Simulation summary

compound & space group & case & functional & remark & highest zone-center phonon frequency [cm⁻¹] & measured \\
\hline
ScBiSe2Te & - & sheet & PBEsol & without LO-TO splitting & 250 & - \\
HfTiS$_{4}$ & No. 164 & - & PET-MAD-S 1.6+D3(BJ) (machine-learned potential) & without LO-TO splitting & 375 & - \\
Au2Pb & Fd-3m & - & EAM (force field) & without LO-TO splitting & 128 & - \\
Ca$_{2}$SSe & No. 187 & - & MACE-MPA-0 (machine-learned potential) & without LO-TO splitting & 203 & - \\
Tl$_{3}$Br$_{2}$I & No. 187 & - & PBEsol & without LO-TO splitting & 109 & - \\
GaAlBi$_{2}$ & No. 115 & +2% uniaxial deformation along [001] & RPBE & without LO-TO splitting & 265 & - \\
Nb2Se5 & P2/m & - & SevenNet-0 (machine-learned potential) & without LO-TO splitting & 274 & - \\
TiGe & No. 194 & - & PBE & without LO-TO splitting & 314 & - \\
GaAlPSb & No. 160 & - & MACE-MPA-0 (machine-learned potential) & without LO-TO splitting & 373 & - \\
RbAgF3 & Pm-3m & +0.5% uniaxial strain along [111] & SevenNet-0 (machine-learned potential) & without LO-TO splitting & 328 & unstrained RbAgF3 (tetragonal distorted perovskite, I4/mcm): highest zone-centre phonon 477 cm⁻¹ (powder, 300 K, Raman) \\
Sr2HfSnO6 & I4/m & +2% uniaxial strain along [110] & SevenNet-0+D3(BJ) (machine-learned potential) & without LO-TO splitting & 767 & - \\
Cd2AsBr & - & sheet & PET-OMat-S (machine-learned potential) & without LO-TO splitting & 203 & - \\
ScGaAl$_{2}$N$_{4}$ & No. 6 & (001) biaxial strain, ε = +1.6% & PBE & without LO-TO splitting & 678 & - \\
Al4SnSiO10 & Amm2 & - & PBEsol & without LO-TO splitting & 909 & - \\
Zr3Mo2CrN6 & P3m1 & - & SevenNet-0 (machine-learned potential) & not the ground state; without LO-TO splitting & 633 & - \\
Cu$_{2}$SnSiO$_{4}$ & No. 164 & - & SevenNet-l3i5 (machine-learned potential) & without LO-TO splitting & 644 & - \\
In$_{2}$AlSb$_{3}$ & No. 119 & under biaxial strain of +1% in the (001) plane, other dimensions fixed & r²SCAN & without LO-TO splitting & 302 & - \\
CdNiS$_{2}$ & No. 227 & - & PET-OMat-S (machine-learned potential) & without LO-TO splitting & 271 & - \\
rhombohedral BaTiO3 & R3m & +1.6% biaxial strain in the (10-10) plane & PBE & without LO-TO splitting & 570 & unstrained BaTiO3 (R3m): highest zone-centre phonon 522 cm⁻¹ (single crystal, Raman scattering) \\
Cd$_{4}$Mg$_{3}$SeTe$_{6}$ & No. 160 & - & PET-MAD-S 1.6 (machine-learned potential) & without LO-TO splitting & 287 & - \\
KAlSn$_{2}$O$_{6}$ & No. 123 & - & MACE-MPA-0 (machine-learned potential) & without LO-TO splitting & 810 & - \\
Cd$_{4}$SeTe$_{3}$ & No. 156 & - & Stillinger-Weber (force field) & without LO-TO splitting & 235 & - \\
HgZnTe$_{2}$ & No. 115 & -2.25% uniaxial deformation along [110] & Stillinger-Weber (force field) & without LO-TO splitting & 262 & - \\
SiO$_{2}$ & No. 227 & - & PET-OMAD-S+D3(BJ) (machine-learned potential) & without LO-TO splitting & 1187 & SiO2 (P42/mnm): highest zone-centre phonon 966.2 cm⁻¹ (Raman) \\
Mg$_{3}$ZnO$_{4}$ & No. 123 & P = 2.5 GPa & PBEsol & without LO-TO splitting & 610 & - \\
Ta$_{4}$GeC$_{3}$ & No. 215 & under uniaxial strain of +1.5% in the [001] direction, other dimensions fixed & LDA & without LO-TO splitting & 685 & - \\
CdZnS2 & P3m1 & - & Stillinger-Weber (force field) & without LO-TO splitting & 448 & - \\
Rb2CaH4 & I4/mmm & - & rVV10 & without LO-TO splitting & 1190 & - \\
MgZnSe$_{2}$ & No. 123 & - & PBEsol & without LO-TO splitting & 244 & - \\
Ga$_{4}$Sn$_{3}$Pb & No. 121 & - & MACE-MPA-0 (machine-learned potential) & without LO-TO splitting & 144 & - \\
CdZnSeTe & No. 156 & (0001) biaxial strain, ε = +1% & PBE & without LO-TO splitting & 188 & - \\
InTe & No. 225 & (001) biaxial strain, ε = -0.5% & SevenNet-0 (machine-learned potential) & without LO-TO splitting & 56 & - \\